First-principles data

When a (11-20)-oriented surface of H-phase AlNTi2 (4.5 Å film) is calculated with r²SCAN, the density of states within about 0.2 eV of the Fermi level is 0.495 states/eV per atom.

When a (11-20)-oriented surface of AuGeLu (P63mc) (6.5 Å film) is calculated with DFT-LDA, the density of states within about 0.2 eV of the Fermi level is 0.570 states/eV per atom.

When the (100) surface of Bi2Pd (I4/mmm) (5.0 Å film) is calculated with RPBE (remark: doubtful: it includes the strain energy of another functional's geometry), the surface energy is 0.5 J/m2.

We ran r2SCAN+rVV10 on Sb substituting for S (site 1 of 4) in NbMo3S8 (Pmm2) (1 in 16) and found that its density of states within about 0.4 eV of the Fermi level is 0.247 states/eV per atom.

We ran GGA-PBEsol on a (10-10)-oriented surface of Al3Cu2 (P-3m1) (3.6 Å film) and found that its work function is 4.2 eV.

We ran GGA-PBEsol on yttrium monoselenide (I4/mmm) (under -2% of biaxial strain in the (001) plane) and found that its density of states within about 0.4 eV of the Fermi level is 0.477 states/eV per atom.

When a neutral missing Rb atom (VRb) in vacancy-ordered double perovskite rubidium chloroplatinate (36-atom cell, from the pure elements) is calculated with GGA-PBEsol, the formation energy is 5.3 eV.

When Mo3WO12 (Im-3m) is calculated with GGA-PBE, the density is 4.946 g/cm³, the mean distance to the nearest neighbour is 1.908 Å, the lattice constant a is 7.638 Å, the mean distance from W to its 6 nearest neighbours is 1.912 Å and the mean distance from Mo to its 6 nearest neighbours is 1.909 Å.

When a neutral missing O atom (VO) in B1 magnesium monoxide (32-atom cell, Mg-rich) is calculated with PET-OMat-S (machine-learned potential), the formation energy is 1.5 eV.

When a (010)-oriented surface of Si4VW (Cmmm) (11.7 Å film) is calculated with GGA-PBEsol, the density of states within about 0.2 eV of the Fermi level is 0.594 states/eV per atom.

When a neutral H interstitial defect (H_i) in Ge5Pb2Si5 (P3m1) (36-atom cell, from the pure elements) is calculated with PET-OMat-S (machine-learned potential), the formation energy is 0.7 eV.

We ran MACE-MPA-0+D3(BJ) (machine-learned potential) on SSb2Se2 (Pnma) and found that its shear modulus (Hill average) is 12.54 GPa, its Young's modulus (Hill average) is 32.34 GPa, its highest zone-centre vibration of the computed cell is 248.2 cm⁻¹, its energy of mixing from Sb2Se3 and Sb2S3 in the Pnma structure is 9.793 meV/atom and its Poisson's ratio (Hill average) is 0.290.

When a neutral S vacancy (site 5 of 6) in CdZn5S6 (P3m1) (36-atom cell, from the pure elements) is calculated with PBE+D3 (remark: doubtful: it includes the strain energy of another functional's geometry), the formation energy is 3.8 eV.

We ran GGA-PBEsol on a (11-20)-oriented surface of AlAs3GaIn (P3m1) (4.1 Å film) and found that its surface energy is 0.5 J/m2.

We ran PBE0@PBE on a neutral missing S atom (VS) (next to 1 Cd and 3 Zn) in CdS2SeZn2 (P3m1) (24-atom cell) and found that its calculated widest gap near the Fermi level is 2.258 eV and its calculated gap between filled and empty levels is 2.258 eV.

We ran DFT-LDA on a (010)-oriented surface of Mg5O6Zn (Cmmm) (6.3 Å film) (remark: doubtful: it includes the strain energy of another functional's geometry) and found that its surface energy is 1.3 J/m2.

We ran GGA-PBE on a neutral missing C atom (VC) in CGe5 (P-62m) (36-atom cell, C-rich) and found that its formation energy is 0.4 eV.

We ran GGA-PBE on As incorporated on the S sublattice (AsS) in KS2Y (R-3m) (7.14% As) and found that its lattice constant a is 4.070 Å, its lattice constant c is 22.16 Å, its mean distance from the doped site to its 3 nearest neighbours is 2.897 Å and its change in volume per atom is 1.233 %.

We ran GGA-PBE on a (100)-oriented surface of AgCuIn4 (I422) (10.2 Å film) (remark: doubtful: it includes the strain energy of another functional's geometry) and found that its surface energy is 0.6 J/m2.

We ran GGA-PBEsol on a (010)-oriented surface of silicon(IV) oxide (Pna21) (14.1 Å film) and found that its calculated band gap is 3.8 eV. Experimentally, bulk SiO2 (phase not stated) has a band gap of 8.8 eV.

When a neutral missing Au atom (VAu) in AuCrS2 (R-3m) (28-atom cell, from the pure elements) is calculated with SevenNet-l3i5 (machine-learned potential), the formation energy is 0.2 eV.

When a two-dimensional crystal of Ge2SSe (P21/m) (2 layers) is calculated with HSE06@PBE, the calculated smallest direct gap is 1.749 eV. Measurements on bulk Ge2SSe (alloy, Pnma) find a smallest direct gap of 1.38 eV (polarised absorption and photoreflectance).

We ran GGA-PBEsol on lanthanum copper oxide (Fmmm) and found that its lattice constant a is 5.602 Å, its lattice constant b is 5.607 Å, its lattice constant c is 12.51 Å, its density is 6.853 g/cm³, its mean distance to the nearest neighbour is 2.195 Å and its mean distance from Cu to its 4 nearest neighbours is 1.982 Å. Measurements on it find a = 5.365, b = 5.409, c = 13.17 Å (diffraction, on the paper's own axes). Measurements on La2CuO4 (Cmce) find a density of 7.03 g/cm³ (single crystal, annealed in N2).

When a (11-20)-oriented surface of AsINi2 (P-6m2) (3.7 Å film) is calculated with DFT-LDA, the surface energy is 0.5 J/m2.